{"compound": "AlCl3", "system": "sheet, -1% biaxial strain in its plane", "method": "DFT-PBEsol", "remark": "without LO-TO splitting", "ω_max(Γ) [1/cm]": 496}
{"compound": "K3Cl2Br", "space_group": "P-3m1", "system": "+2% biaxial strain in the (0001) plane", "method": "DFT-PBEsol", "remark": "without LO-TO splitting", "ω_max(Γ) [1/cm]": 141}
{"compound": "InGa2As3", "space_group": "I-4m2", "system": "-0.8% biaxial strain in the (001) plane", "method": "RPBE", "remark": "without LO-TO splitting", "ω_max(Γ) [1/cm]": 245}
{"compound": "SnSi3", "space_group": "P-4m2", "system": "uniaxially strained by +1.5% along [110]", "method": "PET-OMat-S (machine-learned potential)", "remark": "without LO-TO splitting", "ω_max(Γ) [1/cm]": 442}
{"compound": "TaS2", "system": "free-standing 2D crystal, biaxial strain ε∥ = +1.5%", "method": "WC", "remark": "without LO-TO splitting", "ω_max(Γ) [1/cm]": 389}
{"compound": "α-Ge", "observed": "highest zone-centre phonon 300 cm⁻¹ (at room temperature, by Raman spectroscopy, on intrinsic Ge)", "method": "TPSS", "remark": "without LO-TO splitting", "ω_max(Γ) [1/cm]": 281}
{"compound": "In2GaAlSb4", "space_group": "P-4m2", "method": "DFT (r2SCAN)", "remark": "without LO-TO splitting", "ω_max(Γ) [1/cm]": 318}
{"compound": "2H-ZnSe", "observed": "ZnSe (zinc blende, F-43m): highest zone-centre phonon 205 cm⁻¹ (powder, 300 K, Raman scattering)", "method": "DFT-PBEsol", "remark": "without LO-TO splitting", "ω_max(Γ) [1/cm]": 218}
{"compound": "rocksalt NaCl", "observed": "NaCl (Fm-3m): highest zone-centre phonon 164 cm⁻¹ (film, far-infrared transmission)", "method": "PET-OMAD-S (machine-learned potential)", "remark": "without LO-TO splitting", "ω_max(Γ) [1/cm]": 166}
{"compound": "Li2MgPbGe2", "space_group": "R3m", "method": "PET-OMat-S (machine-learned potential)", "remark": "without LO-TO splitting", "ω_max(Γ) [1/cm]": 284}
{"compound": "Ba2SrTi2SnO9", "space_group": "Cmmm", "method": "MACE-MPA-0 (machine-learned potential)", "remark": "without LO-TO splitting", "ω_max(Γ) [1/cm]": 738}
{"compound": "fluorite CdF2", "space_group": "Fm-3m", "system": "+2.4% biaxial strain in the (111) plane", "observed": "unstrained CdF2 (Fm-3m): highest zone-centre phonon 315 cm⁻¹ (300 K, Raman scattering)", "method": "DFT-PBE", "remark": "without LO-TO splitting", "ω_max(Γ) [1/cm]": 284}